First-principles data

rhombohedral KBiO₂ [R3̄m, #166] by PBE -> volume 17.9 Å³/atom; vs expt.: KBiO2 (C2/c): volume 18.92 Å³/atom (diffraction)
orthorhombic Zn₃SeTe₂ [Imm2, #44] by Stillinger-Weber (force field) -> volume 26.4 Å³/atom
triclinic ZrW₃O₈ [P1, #1] by PET-MAD-S 1.6 (machine-learned potential) -> volume 10.6 Å³/atom
orthorhombic Ga₃Al₃N₄As₂ [Pmm2, #25] by PBEsol -> volume 14.1 Å³/atom
Zr2Cd [I4/mmm] by TPSS -> volume 21.9 Å³/atom
cubic diamond (C), -1% (111) biaxial strain by AIREBO (force field) -> volume 5.5 Å³/atom; vs expt.: unstrained C (Fd-3m): volume 5.67 Å³/atom (313 K, diffraction)
In2PAs [R3m] by LAK -> volume 28.3 Å³/atom
tetragonal ScSr₂VO₆ [P4/mmm, #123] by PET-MAD-S 1.6 (machine-learned potential) -> volume 12.4 Å³/atom
tetragonal MoAl₂ [I4/mmm, #139] by PET-OMat-S (machine-learned potential) -> volume 15.4 Å³/atom
Al7GaN4P4 [Pm] by PET-OMat-S+D3(BJ) (machine-learned potential) -> volume 14.8 Å³/atom
tetragonal BaSnHf₂O₆ [P4/mmm, #123] by PBEsol -> volume 14.0 Å³/atom
ideal beta-cristobalite GeO₂ by PBEsol -> volume 20.9 Å³/atom; vs expt.: GeO2 (P42/mnm): volume 9.26 Å³/atom (diffraction)
cubic TaCd₃ [Pm3̄m, #221], +1% (001) biaxial strain by r²SCAN -> volume 19.5 Å³/atom
hexagonal AgIn [P6̄m2, #187], -1% (112̄0) biaxial strain by PBE -> volume 21.3 Å³/atom
CaMn2Sb2 [P-3m1], at 6 GPa by SevenNet-l3i5 (machine-learned potential) -> volume 20.7 Å³/atom
SrCaHfSnO6 [F-43m] by r²SCAN -> volume 13.4 Å³/atom
trigonal ordered WS₀.₅Se₁.₅ [P3̄m1, #164] by GFN1-xTB (tight binding) -> volume 18.4 Å³/atom
monoclinic Co₃NiCu₂ [Cm, #8], under uniaxial strain of -1% in the [010] direction by PBE -> volume 11.2 Å³/atom
Ta3Ti2WN6 [P3], +1.2% biaxial strain in the (0001) plane by CHGNet 0.3.0 (machine-learned potential) -> volume 11.2 Å³/atom
tetragonal Ti₂CN [P4/mmm, #123], under 8 GPa pressure by SevenNet-0 (machine-learned potential) -> volume 9.6 Å³/atom
trigonal WSTe [P3̄m1, #164] by vdW-DF -> volume 24.2 Å³/atom
monoclinic Co₂Ni₂SiGe₃ [Pm, #6], under uniaxial strain of -2% in the [010] direction by MACE-MPA-0 (machine-learned potential) -> volume 13.0 Å³/atom
WC-type NbN, -3% (0001) biaxial strain by RPBE -> volume 10.6 Å³/atom; vs expt.: unstrained NbN (P-6m2): volume 10.44 Å³/atom (diffraction)
AlGa3O6 [R3] by PBEsol -> volume 9.4 Å³/atom